Computed values

We ran r2SCAN meta-GGA on ordered Ge2.5Si1.5C [R3m, No. 160] and found that its stiffness matrix element C33 is 254.4 GPa, its stiffness matrix element C44 is 64.69 GPa, its polycrystalline Poisson's ratio ν (Hill average) is 0.227, its Vickers hardness HV from an empirical formula is 9.950 GPa, its vL (polycrystal) is 6.447 km/s and its vt (polycrystal) is 3.833 km/s.
When ordered Cd0.75Zn0.25S0.25Te0.75 [P3m1, No. 156] is calculated with PET-MAD-S 1.6+D3(BJ) (machine-learned potential), the incompressibility is 46 GPa.
When Fe3Pt6Mn2Ni [C2/m] is calculated with DFT (PBEsol) (remark: not the ground state), the incompressibility is 213 GPa.
We ran DFT (PBEsol) on MnMo3Co4 [I4/mmm] and found that its incompressibility is 268 GPa.
We ran HSEsol on HfCl2Br2 [P2/c] and found that its calculated band gap is 4.56 eV.
When the potassium lithium zinc sulfide KLiZnS2 [I-4m2, No. 119] is calculated with DFT (PBEsol), the lowest zone-center optical phonon frequency (negative if imaginary) is 82.01 cm⁻¹, the directionally averaged lattice thermal conductivity κL at 300 K is 2.800 W/(m K), the in-plane (⊥ c) lattice thermal conductivity at 300 K is 3.557 W/(m K), the c-axis lattice thermal conductivity at 300 K is 1.286 W/(m K) and the isotropic average of the lattice thermal conductivity tensor at 300 K in the absence of isotopic disorder is 2.852 W/(m K).
When the silver scandium manganese chloride AgScMnCl6 [P312, No. 149] is calculated with revPBE0, the calculated band gap is 4.90 eV.
When rocksalt CdO ((001) in-plane biaxial strain of +2.4%) is calculated with r2SCAN meta-GGA, the calculated band gap is 0.00 eV. Experimentally, unstrained CdO (Fm-3m) has a band gap of 0.84 eV (100 K, thermoreflectance).